Within PET-OMAD-S (machine-learned potential), CuSbSe [Pnma] is found to have a V/N of 24.1 Å³ per atom.
Within DFT-PBEsol, AuCd-type MoIr is found to have a ρ of 16.48 g/cm³, a mean NN distance of 2.702 angstrom, an a-axis lattice constant of 4.415 angstrom, a b lattice parameter of 2.744 angstrom, a lattice constant c of 4.793 angstrom and an average nearest-neighbor distance at the 12-coordinate Mo site of 2.737 angstrom. As measured, it has a = 4.429, b = 2.752, c = 4.804 Å (diffraction, on the paper's own axes).